1. Mg4YSc3Ir2 (Amm2), -0.75% biaxial strain in the (010) plane: MS-B86bl average volume per atom 22 Å³/atom
2. hexagonal CaSiTeO₆ (P-6c2), +1.5% [0001] uniaxial strain: DFT-r2SCAN a-axis lattice constant 4.901 Å, cell length c 10.43 Å, crystal density 4.466 g cm⁻³, ⟨d_NN⟩ 1.881 Å, d_min(Te–first shell) 1.922 Å, distance from tellurium to the furthest atom in its first coordination sphere 1.922 Å
3. monoclinic As₂Te₂Se (P2₁/m): DFT-PBEsol E_f 0.0 eV per atom
4. hexagonal nickel nitride (P-6m2), keeping the Mn₃N lattice: DFT-r2SCAN lowest optical-branch frequency at the BZ center (negative for an imaginary mode) 122.7 cm-1
5. monoclinic GaAl₂MoSc₂ (C2/m), under +5.4% shear between [010] and [100]: DFT-r2SCAN ⟨d_NN⟩ 2.761 Å, d_min(Sc–first shell) 3.030 Å, distance from scandium to the furthest atom in its first coordination sphere 3.398 Å
6. monoclinic HgCd₂MgTe₄ (Pm), at 2 gigapascals: PET-OMat-S (machine-learned potential) (remark: without LO-TO splitting) highest phonon wavenumber at q = 0 (without LO–TO splitting) 257 cm-1
7. VCoGe (F-43m): LAK average volume per atom 14 Å³/atom
8. NbRuMo4 (Cmmm): HISS average volume per atom 15 Å³/atom
9. tetragonal GaScBa (P4/nmm): HISS (remark: without LO-TO splitting) highest phonon wavenumber at q = 0 (without LO–TO splitting) 207 cm-1
10. rhombohedral ZnNiAuSr (R3m): MACE-MPA-0 (machine-learned potential) K_0 51 GPa
11. cubic TiCa₂GeO₆ (Fm-3m): PET-OMat-S (machine-learned potential) lowest optical-branch frequency at the BZ center (negative for an imaginary mode) -188.3 cm-1
12. CdAs2 (I4122), -2.4% uniaxial strain along [110], other dimensions held: PET-OMat-S (machine-learned potential) strain energy E_s 2.798 meV atom⁻¹, uniaxial stress σ (positive in tension) -1.429 GPa
13. 3C-SiC (F-43m), -0.5% biaxial strain in the (111) plane: EDIP (force field) (remark: without LO-TO splitting) highest phonon wavenumber at q = 0 (without LO–TO splitting) 1100 cm-1; vs experimental value: unstrained SiC (3C (zinc blende), F-43m): highest zone-centre phonon 797.5 cm⁻¹ (292 K, FTIR reflectance)
14. trigonal Zn₃MgSe₃Te (P3m1): MS1 calculated VBM–CBM gap 0.9 eV
15. tetragonal Rh₄Zr₄Zn₃Mg (I4mm), -2.4% [001] uniaxial strain: PET-OMat-S (machine-learned potential) average volume per atom 17 Å³/atom
16. BeCdSeTe (Pmm2), +0.5% uniaxial strain along [001]: PBEsol0 calculated E_g^dir 2.391 eV
17. trigonal Ga₆Se₅S (P3m1): MACE-MPA-0+D3(BJ) (machine-learned potential) (remark: without LO-TO splitting) highest phonon wavenumber at q = 0 (without LO–TO splitting) 314 cm-1
18. orthorhombic FeVNb (Imma), ε_biax = +2.4% in the (010) plane: BLYP average DOS within approximately ±0.2 eV of the Fermi level 1.310 states/eV per atom, spin polarization near the Fermi level 3.26 %, largest single-site spin moment (m_max) 0.841 μB
19. cubic Cs₄ClBr₃ (Pm-3m), keeping the Fr₄ClBr₃ lattice: DFT-HSE06 calculated VBM–CBM gap 5.4 eV
20. Ti3Sn (Pm-3n): PET-OMAD-S (machine-learned potential) longitudinal sound velocity v_l (polycrystalline) 4.934 km s⁻¹, polycrystalline transverse sound velocity 2.277 km s⁻¹, θ_D from the mean sound velocity 295.4 K
21. tetragonal Ga₃MgBa (I-4m2): r2SCAN+rVV10 average volume per atom 23 Å³/atom
22. rhombohedral Sn₂Au (R-3m): HISS (remark: doubtful; without LO-TO splitting) highest phonon wavenumber at q = 0 (without LO–TO splitting) 105 cm-1
23. tetragonal Hg₄SSe₃ (P-4m2): DFT (LDA) (remark: doubtful: it includes the strain energy of another functional's geometry) E_f -0.2 eV per atom
24. Pb3SeTe2 (Immm): BLYP (remark: doubtful: it includes the strain energy of another functional's geometry) E_f -0.5 eV per atom